Computed values

Formula, Space group, expt., Functional, Remark, Volume [Å³/atom]
trigonal Ba3 Nb4 O15 Pb2, "P3m1, no. 156", -, PBEsol, -, 14
monoclinic Ir1 Sb2, "P21/c, no. 14", -, MACE-MPA-0+D3(BJ) (machine-learned potential), -, 22
tetragonal Fe1 Ni2 W1, "P4/mmm, no. 123", -, MACE-MPA-0 (machine-learned potential), -, 12
Sc3HfO6, P21/m, -, r2SCAN, -, 11
tetragonal Mg1 Ni1 Sc1, "P4/mmm, no. 123", -, SevenNet-0 (machine-learned potential), doubtful: it relaxed to a cell whose proportions differ from the given one's by over 8%, 18
tetragonal Ba8 Bi4 Ca3 N4 Sr1, "I4/mmm, no. 139", -, SevenNet-0 (machine-learned potential), -, 32
rhombohedral In1 O3 Sb1, "R-3, no. 148", -, MACE-MPA-0+D3(BJ) (machine-learned potential), -, 17
hexagonal Al1 Au1 Ti1, "P63/mmc, no. 194", -, EAM (force field), doubtful: it relaxed to a cell whose proportions differ from the given one's by over 8%, 18
orthorhombic Mg3 S3 Te1 Zn1, "Pmm2, no. 25", -, HSE06, -, 24
orthorhombic Cd2 Mg1 O3, "Cmc21, no. 36", -, MACE-MPA-0 (machine-learned potential), -, 15
Be2SeTe, I-42d, -, PBEsol, -, 19
triclinic Fe2 Ni3 Pt1, "P1, no. 1", -, MACE-MPA-0 (machine-learned potential), -, 12
LaLu3Ni4Sn2, Amm2, -, PET-OMat-S (machine-learned potential), -, 20
monoclinic P1 Sb1 Sn1 Zn1, "Cc, no. 9", -, r2SCAN, -, 27
rhombohedral B3 C1 Ga4 V8, "R3m, no. 160", -, r2SCAN, -, 12
Ni8In, I4/mmm, -, r2SCAN, -, 11
cubic Ag3 Au1 Bi4 Sr4, "P-43m, no. 215", -, SevenNet-l3i5 (machine-learned potential), -, 31
tetragonal hafnium oxide, -, HfO2 (P21/c): volume 11.53 Å³/atom (diffraction), M06-SX, -, 11
monoclinic Ba6 S2 Se3, "C2, no. 5", -, PBEsol, -, 37
monoclinic Ga1 In4 Mg4, "Cm, no. 8", -, r2SCAN, -, 23
cubic Au1 Hf3 N1, "Pm-3m, no. 221", -, vdW-DF-C09, -, 17
Be2SnSiSb3As, P1, -, r2SCAN, -, 25
tetragonal N1 Ti1 V1, "P4/nmm, no. 129", -, SevenNet-0 (machine-learned potential), -, 11
InBi, P2/m, InBi (P4/nmm): volume 29.88 Å³/atom (diffraction), MACE-MPA-0 (machine-learned potential), -, 30
orthorhombic Co2 Ge1 Hf1 Si1, "Cmcm, no. 63", -, N12, -, 13
tetragonal N1 Ta1 W1, "P4/nmm, no. 129", -, SCAN+rVV10, -, 12
monoclinic Ga2 Ge2 O7, "C2/m, no. 12", -, SevenNet-0 (machine-learned potential), -, 12
Ge2Mg2SeS2Te, Cm, -, WC, -, 22
trigonal Ag1 In1 Ni2, "P-3m1, no. 164", -, r2SCAN, -, 16
cubic Al4 P1 Sb3, "P-43m, no. 215", -, r2SCAN, -, 27
monoclinic As2 Ca3 Cd1 N2 Zn2, "Pm, no. 6", -, PET-MAD-S 1.6 (machine-learned potential), -, 19
hexagonal Mn3 P4 Rh3 Sc1, "P-6m2, no. 187", -, PET-OMat-S (machine-learned potential), -, 13